DFT results

DFT (r2SCAN) run on EuPtAs (I41md) finished: slope of ln(magnetic moment) vs. ln(volume) = 0.05, bulk modulus (K) = 94.0 GPa
DFT (r2SCAN) run on CrCo2Rh (I-4m2, tetragonal) finished: slope of ln(magnetic moment) vs. ln(volume) = 1.27, bulk modulus (K) = 174 GPa
DFT (r2SCAN) run on V5Cr4Ru (P4/mmm) finished: slope of ln(magnetic moment) vs. ln(volume) = 5.27, bulk modulus (K) = 152 GPa
DFT (r2SCAN) run on HfCuAl (Imma) finished: slope of ln(magnetic moment) vs. ln(volume) = 0.54, bulk modulus (K) = 136 GPa
DFT (r2SCAN) run on SrCrRhP2 (I-4m2, tetragonal) finished: slope of ln(magnetic moment) vs. ln(volume) = 0.75, bulk modulus (K) = 77.2 GPa
DFT (r2SCAN) run on manganese tetraboride (Pnnm, orthorhombic) finished: slope of ln(magnetic moment) vs. ln(volume) = 1.80, bulk modulus (K) = 273 GPa; vs experimental value: MnB4 (monoclinic, Peierls-distorted, P21/c): bulk modulus 254 GPa (synchrotron powder X-ray diffraction in diamond anvil cell)
DFT (r2SCAN) run on LaCo6Sn4 (P-6m2, hexagonal) finished: slope of ln(magnetic moment) vs. ln(volume) = 0.74, bulk modulus (K) = 99.5 GPa
r²SCAN+U run on Ba2NiSbO6 (Fm-3m, cubic) finished: slope of ln(magnetic moment) vs. ln(volume) = 2.58, bulk modulus (K) = 105 GPa
DFT (r2SCAN) run on Tb4FeGa6Ge6 (Im-3m, cubic) (remark: 4f moments left out) finished: slope of ln(magnetic moment) vs. ln(volume) = 1.75, bulk modulus (K) = 82.6 GPa
DFT (r2SCAN) run on Eu7Cl2F12 (P-6, hexagonal) finished: slope of ln(magnetic moment) vs. ln(volume) = 0.01, bulk modulus (K) = 72.4 GPa
DFT (r2SCAN) run on Sc3O (R-3c) finished: slope of ln(magnetic moment) vs. ln(volume) = 0.10, bulk modulus (K) = 92.8 GPa
DFT (r2SCAN) run on SrNiRh (Imma, orthorhombic) finished: slope of ln(magnetic moment) vs. ln(volume) = 6.50, bulk modulus (K) = 97.1 GPa